Pt4AgCuIn2 (P4/mmm, no. 123), uniaxially strained by -4.5% along [110], zero transverse strain / LDA / ⟨dNN⟩ 2.699 Å / d_min(Pt–first shell) 2.691 Å / longest Pt bond length in the first coordination shell 2.850 Å
InGaPAs (Pmm2, no. 25) / MACE-MPA-0 (machine-learned potential) / arithmetic mean of the Voigt and Reuss shear moduli 28.99 GPa / isotropic Young's modulus in the Voigt–Reuss–Hill (VRH) scheme 75.54 GPa
ScInN2 (R-3m, no. 166), -2% isotropic strain within the (0001) plane / GGA-PBEsol / strain energy Es 14.04 meV/atom / mean in-plane stress (negative in compression) -9.511 GPa
potassium niobium oxide (Pm-3m, no. 221) / WC / volume 12.6 Å³ per atom [measured: KNbO3 (P4mm): volume 12.98 Å³/atom (diffraction)]